{"formula": "CaIrSi", "sg": "P4/nmm, tetragonal", "xc": "PBE", "E_f [eV per atom]": -0.80}
{"formula": "Al₃NiY", "sg": "Pnma, orthorhombic", "xc": "r²SCAN", "E_f [eV per atom]": -0.63, "expt.": "formation enthalpy -299 kJ/mol (high-temperature direct synthesis calorimetry)"}
{"formula": "Mg₃O₁₂Sc₂Si₃", "sg": "Ia3̄d, cubic", "xc": "r²SCAN", "E_f [eV per atom]": -3.19}
{"formula": "NaAsTe2", "sg": "C2/c", "xc": "r²SCAN", "E_f [eV per atom]": -0.44}
{"formula": "FeN₂", "sg": "Pnnm, orthorhombic", "case": "without spin polarization", "xc": "r²SCAN", "E_f [eV per atom]": 0.20}
{"formula": "CuF₇V", "sg": "P2₁/m, monoclinic", "xc": "r²SCAN+U", "E_f [eV per atom]": -2.43}
{"formula": "AsLaO₃", "sg": "Pnma, orthorhombic", "xc": "PBE", "E_f [eV per atom]": -2.38}
{"formula": "I₆TeTl₂", "sg": "P2₁/c, monoclinic", "xc": "PBE", "E_f [eV per atom]": -0.39}
{"formula": "AsAuLi₂", "sg": "F4̄3m, cubic", "xc": "r²SCAN", "E_f [eV per atom]": -0.58}
{"formula": "ClS₂Tl₅", "sg": "I4/mcm, tetragonal", "xc": "r²SCAN+rVV10", "E_f [eV per atom]": -0.60}
{"formula": "CrO₃Sr₂", "sg": "Immm, orthorhombic", "xc": "r²SCAN+U+rVV10", "E_f [eV per atom]": -2.74}
{"formula": "LiRuGa2", "sg": "Fm-3m", "xc": "PBE", "E_f [eV per atom]": -0.33}
{"formula": "Au₃CsSe₂", "sg": "P3̄m1, trigonal", "xc": "HSEsol", "E_f [eV per atom]": -0.49}
{"formula": "FeV2O4", "sg": "I41/amd", "xc": "r²SCAN", "E_f [eV per atom]": -2.25}
{"formula": "ScMn3FeIr5", "sg": "I41md", "xc": "PBE", "E_f [eV per atom]": -0.33}
{"formula": "BeC₂GeV₄", "sg": "P6̄m2, hexagonal", "xc": "r²SCAN", "E_f [eV per atom]": -0.41}
{"formula": "BaHfN₂", "sg": "P4/nmm, tetragonal", "xc": "r²SCAN", "E_f [eV per atom]": -1.58}
{"formula": "CuF₄Rb", "sg": "P4/mbm, tetragonal", "xc": "PBE", "E_f [eV per atom]": -1.92}
{"formula": "Br₄C", "sg": "I4̄2m, tetragonal", "xc": "r²SCAN+rVV10", "E_f [eV per atom]": 0.21}
{"formula": "I₁₀Nb₄O₅", "sg": "C2, monoclinic", "xc": "HSE06+D3", "E_f [eV per atom]": -1.26}
{"formula": "Cl₂Li₅P", "sg": "R3̄m, rhombohedral", "xc": "r²SCAN", "E_f [eV per atom]": -1.32}
{"formula": "CrFe₄O₈Zn", "sg": "I4̄m2, tetragonal", "xc": "r²SCAN+U", "E_f [eV per atom]": -1.68}
{"formula": "Al₃Ni₂Y", "sg": "Cmcm, orthorhombic", "xc": "r²SCAN", "E_f [eV per atom]": -0.64}
{"formula": "MgPtAu4", "sg": "Amm2", "xc": "r²SCAN", "E_f [eV per atom]": -0.32}